First-principles data

| formula | symmetry | case | measured | theory | remark | result |
|---|---|---|---|---|---|---|
| hafnium nitride | P63/mmc, No. 194 | (10-10) surface plane, 8.1-Å-thick slab | - | PBEsol | - | mean nearest-neighbour distance 2.200 Å; slab thickness d between the centres of the outermost atoms 6.790 Å; minimum interatomic distance 2.166 Å |
| chalcopyrite-type zinc tin phosphide | - | (110) surface plane, 5.9-Å-thick slab | ZnSnP2 (chalcopyrite, I-42d): band gap 1.45 eV (300 K, direct, undoped) | LDA | doubtful: the gap is so narrow that the bands may be crossed or inverted | calculated smallest valence-to-conduction band gap at the same k-point 0.481 eV |
| RbLaF4 (rubidium lanthanum fluoride) | R-3m, No. 166 | (11-20) surface plane, 8.3-Å-thick slab | - | LDA | - | mean nearest-neighbour distance 2.355 Å; slab thickness d between the centres of the outermost atoms 6.479 Å; minimum interatomic distance 2.226 Å |
| rocksalt hafnium carbide | - | - | formation enthalpy -54.2 kcal/mol (298 K) | rev-vdW-DF2 | doubtful: it includes the strain energy of another functional's geometry | E_form -1.07 eV/atom |
| cubic perovskite cesium lead bromide | - | - | - | PBE | - | E_form -1.39 eV/atom |
| NbW2Mo2 intermetallic | Fmm2, No. 42 | - | - | PET-OMat-S (machine-learned potential) | - | average volume per atom 16.4 Å³/atom |
| Sb2SeTe2 | R3m, No. 160 | isolated sheet, 2 ML | - | PBE+D3(BJ) | - | mean nearest-neighbour distance 2.951 Å; separation of the outermost nuclei along the surface normal 17.05 Å; average interlayer spacing 9.790 Å |
| PbSnSe2Te | R3m, No. 160 | iodine at the tellurium position, substitution level 1/7 | - | r2SCAN+rVV10 | - | mean density of states in a window of roughly ±0.4 eV centred on EF 0.419 states/eV per atom |
| CuO | P42/mmc | (101) surface, 7.7 Å film | CuO (tenorite, C2/c): work function 5.3 eV | r2SCAN | - | electron work function 5.53 eV |
| GaAlNP | P3m1 | (11-20) surface, 5.3 Å film | - | PET-MAD-S 1.6 (machine-learned potential) | - | E_surf 0.72 J/m^2 |
| lutetium fluoride | P-3m1, No. 164 | (11-20) surface plane, 5.8-Å-thick slab | - | HSE06 | - | E_vac − E_CBM 1.46 eV |
| Ru3Os intermetallic | Imm2, No. 44 | - | - | r2SCAN | - | mean density of states in a window of roughly ±0.4 eV centred on EF 0.759 states/eV per atom |
| MnCo4Ni3 | P-4m2 | neutral Ni vacancy (next to 8 Co, 2 Mn and 2 Ni), 32-atom cell | - | PBEsol | - | mean density of states in a window of roughly ±0.4 eV centred on EF 1.260 states/eV per atom; spin polarisation of the electronic states near the Fermi level -29.28 %; cell spin magnetic moment 43.29 μ_B; largest local magnetic moment (spin contribution) 2.771 μ_B |
| Bi5SbTe9 | - | neutral missing tellurium atom (site 5 of 9) in a sheet, relative to the pure elements, supercell of 30 atoms | - | PBEsol | - | formation energy 1.35 eV |
| Na3Ag2Cl5 (sodium silver chloride) | Immm, No. 71 | (010) surface plane, 11.0-Å-thick slab | - | PBE0+D3(BJ) | - | calculated band gap 4.35 eV |
| ordered W0.25Mo0.75C | Imm2, No. 44 | niobium at the tungsten position, substitution level 1/4 | - | PBEsol | - | unit cell dimension a 2.899 Å; b-axis length 11.26 Å; cell parameter along the c axis 5.021 Å; mean distance between the dopant and its 6 nearest neighbours 2.220 Å; atomic volume change ΔΩ/Ω0 0.563 % |
| IGZO | R3m, No. 160 | (11-20) surface plane, 5.0-Å-thick slab | - | PBE | - | mean nearest-neighbour distance 1.955 Å; slab thickness d between the centres of the outermost atoms 3.601 Å; minimum interatomic distance 1.856 Å |
| Ca2AuAs (calcium gold arsenide) | Immm, No. 71 | neutral antisite gold on the calcium sublattice, -3% biaxial epitaxial strain on (110) (ordered-phase indexing), 32-atom simulation cell, elemental phases as reference | - | LDA | doubtful: it includes the strain energy of another functional's geometry | formation energy 2.49 eV |
| α-quartz silica | - | boron at the silicon position, substitution level 1/9 | - | PBEsol | - | unit cell dimension a 4.909 Å; cell parameter along the c axis 5.359 Å; mean distance between the dopant and its 4 nearest neighbours 1.466 Å; atomic volume change ΔΩ/Ω0 -3.715 % |
| Sr3CrN3 (strontium chromium nitride) | P63/m, No. 176 | - | a = 7.724, c = 5.249 Å (single crystal, single-crystal X-ray diffraction) | PBE | - | unit cell dimension a 7.822 Å; cell parameter along the c axis 5.243 Å; theoretical density 4.267 g/cm3; mean nearest-neighbour distance 2.133 Å; minimum interatomic distance 1.726 Å |
| ordered Hg0.5Zn0.5Se | P3m1, No. 156 | gallium at the zinc position (site 2 of 2), substitution level 1/8 | - | PBE | - | unit cell dimension a 4.249 Å; cell parameter along the c axis 14.04 Å; mean distance between the dopant and its 4 nearest neighbours 2.556 Å; atomic volume change ΔΩ/Ω0 1.126 % |
| CuPt-ordered InAs0.5Sb0.5 | R3m, No. 160 | (11-20) surface plane, 4.5-Å-thick slab | - | PBEsol | - | E_surf 0.39 J/m^2 |
| 2H-AuAlO2 | P63/mmc | (11-20) surface, 7.3 Å film | - | PBE | - | mean nearest-neighbour distance 1.909 Å; slab thickness d between the centres of the outermost atoms 6.055 Å; minimum interatomic distance 1.786 Å |
| Ti2NbAl9 intermetallic | C2/m, No. 12 | gallium at the aluminum position (site 1 of 4), substitution level 1/18 | - | optB88-vdW | - | mean density of states in a window of roughly ±0.4 eV centred on EF 0.360 states/eV per atom |